Simulation summary

| crystal | case | functional | V/N [Å3/atom] | measured |
|---|---|---|---|---|
| alpha-bismuth trioxide | +1.6% biaxial strain in the (001) plane | DFT (r2SCAN) | 17.1 | unstrained Bi2O3 (P21/c): volume 16.51 Å³/atom (diffraction) |